{"formula": "Ge1 Mg2 O4", "sg": "Fd-3m, #227", "case": "under biaxial strain of +1% in the (001) plane", "xc": "HSE06+BSE", "n at 589 nm including e–h interaction": 1.848, "experiment": "unstrained Ge1 Mg2 O4 (Fd-3m): refractive index = 1.769 (powder, at 589 nm, grain immersion in white light)"}